Computed values

Within DFT-r2SCAN, WO3 (space group P212121) is found to have a density of 7.12 g/cc, a decomposition energy (negative if stable) of -47 meV atom⁻¹ and an E_coh of 6.43 eV/atom. In experiments on WO3 (P21/c), the density is 7.27 g/cm³ and the cohesive energy is 2439.8 kJ/mol (enthalpy of atomisation at 298.15 K).
Within DFT-HSE06, Ba2 Ga1 N4 Nb1 (space group Cmc21) is found to have a calculated minimum direct band gap of 3.20 eV and a density of 5.71 g/cc.
Within PBEsol, with the gap widened to HSE06's, Ag1 Ga1 Se4 Zn2 (space group I-4) (carriers: electrons) is found to have a high-frequency dielectric constant with the band gap corrected to the HSE06 value of 7.0 and a static relative permittivity εr with the bandgap opened to match HSE06 of 10.1.
Within Boltzmann equation in r2SCAN+U, B4 Cr1 N1 O6 (space group P63/m) (remark: without scattering by spins) is found to have a lattice thermal conductivity anisotropy κ_max/κ_min at 300 K (r2SCAN+U, BTE) of 1.07, a smallest principal value of the lattice thermal conductivity tensor at 300 K from the Boltzmann transport equation with r²SCAN+U of 21.66 W/m-K, a directionally averaged κL at 300 K (BTE, r2SCAN+U) of 22.72 W/m-K and an average κ_lat (r2SCAN+U, 300 K, grain size 20 nm) of 7.6 W/m-K.
Hf2 N2 Te1 (space group P63/mmc) (nonmagnetic calculation) was studied in DFT-r2SCAN, where its atomic volume equals 16.3 Å3/atom.
The (10-17) facet of Ca2 La2 Li12 Te3 (space group R-3m) was studied in DFT-r2SCAN, where its γ_surf equals 0.45 J/m^2.
Within DFT-r2SCAN, B1 Ge2 Ir1 Os2 Sc3 (space group Amm2) is found to have an atomic volume of 14.9 Å3/atom.
Within DFT-HSE06, zinc-blende indium monoantimonide is found to have a calculated minimum direct band gap of 0.37 eV. In experiments on InSb (F-43m), the band gap is 0.17 eV (sphalerite, 300 K, direct).
Within AMSET (r2SCAN's bands fitted to HSE06's, with spin-orbit coupling), zinc-blende GaP (space group F-43m) (temperature: 300, bands: hse06, carriers: holes, doping: 19) is found to have an AMSET hole drift mobility at T = 300 K of 270 cm2/V·s, a hole drift mobility along the second-best axis at T = 300 K from AMSET of 270 cm2/V·s, a ratio of POP to total scattering rate for holes in the pristine crystal at T = 300 K of 81 %, a polar optical phonon scattering rate of holes in the pure crystal at 300 K of 11.3 per ps, a μp from AMSET at 300 K and 10¹⁹ holes/cm³ of 117 cm2/V·s and a σ (p = 10¹⁹ cm⁻³, 300 K, AMSET) of 187 S/cm. When it is measured, the hole mobility is 150 cm²/(V s) (sphalerite, 293 K).
Mo4 O13 Tl2 (space group R3) was studied in r2SCAN+U, where its shear modulus equals 23 GPa and its Young's modulus equals 57 GPa.
TiVO4 (space group P-421m) was studied in r2SCAN+U, where its atomic volume equals 10.1 Å3/atom.
pyrochlore Pb2Ta2O7 (space group Fd-3m) was studied in DFT-HSE06, where its ion-clamped dielectric constant equals 5.64, its lowest zone-centre optical mode frequency equals -121 1/cm and its ω_max(Γ) with LO–TO splitting equals 857 1/cm.
Within DFT-PBEsol, Al11 Co1 Ga2 Sc1 (space group P4mm) is found to have a net magnetic moment μ of 0.00 μB/atom.
Within DFT-HSE06, Ca1 K2 S4 Si1 (space group Pc) is found to have a calculated VBM–CBM gap of 4.12 eV.
Within DFT-HSE06, ZnAs (space group P21/c) is found to have a calculated VBM–CBM gap of 0.89 eV. When ZnAs (Pbca) is measured, the band gap is 0.9 eV (diffuse reflectance).
As1 Cu1 P1 Y1 Zn1 (space group P3m1) was studied in DFT-r2SCAN, where its calculated VBM–CBM gap equals 0.14 eV.
The (211) facet of In1 La1 Se2 (space group Amm2) was studied in r2SCAN+rVV10, where its γ_surf equals 0.73 J/m^2.
Within DFT-r2SCAN, the (01-18) facet of Al1 B4 Mg2 O1 (space group R-3m) is found to have a γ_surf of 1.82 J/m^2.
The (131) facet of As4 Cd1 Zn1 (space group F222) was studied in r2SCAN+rVV10 (remark: may be polar), where its γ_surf equals 0.69 J/m^2.
Within DFT-r2SCAN, the (102) facet of Cu1 Zr1 (space group P4/nmm) is found to have a γ_surf of 1.80 J/m^2.
Within DFT-r2SCAN, Co2Pt (space group Immm) is found to have a net magnetic moment μ of 1.45 μB/atom.
Al1 H1 Se1 (space group P42/mmc) (temperature: 300, grain: 20) was studied in DFT-HSE06, where its κL along the highest-κL direction (BTE, HSE06, 300 K) equals 24.91 W/m-K, its isotropic average of κl at 300 K in the absence of isotopic disorder (HSE06 Boltzmann transport calculation) equals 22.52 W/m-K, its HSE06-BTE ratio of four-phonon to total scattering for heat-conducting modes at T = 300 K equals 7.3 %, its thermal-conductivity-weighted median phonon mean free path at 300 K from HSE06 BTE calculations equals 54.0 nm, its lattice thermal conductivity along the a axis at 300 K from the Boltzmann transport equation with HSE06 equals 24.91 W/m-K and its κph,b (300 K, HSE06 BTE) equals 24.91 W/m-K.
Within DFT-r2SCAN, Al3 Cu9 Sn1 (space group P-43m) is found to have a second-largest principal plasma energy ħω_p as a fraction of the largest of 1, a fraction of incident solar radiation absorbed by a flat surface of 30 %, a luminous transmittance in daylight (10 nm film) of 21 %, a −ε1/ε2 at 633 nm of 0.37, a reflectance at 633 nm of 61 % and a ΔR between polarizations at 633 nm of 0 points.
Er1 Lu1 Te2 (space group R-3m) was studied in DFT-r2SCAN, where its second-largest principal plasma energy ħω_p as a fraction of the largest equals 0.99, its fraction of incident solar radiation absorbed by a flat surface equals 41 %, its luminous transmittance in daylight (10 nm film) equals 68 %, its −ε1/ε2 at 532 nm equals 0.31, its reflectance at 532 nm equals 34 % and its ΔR between polarizations at 532 nm equals 1 points.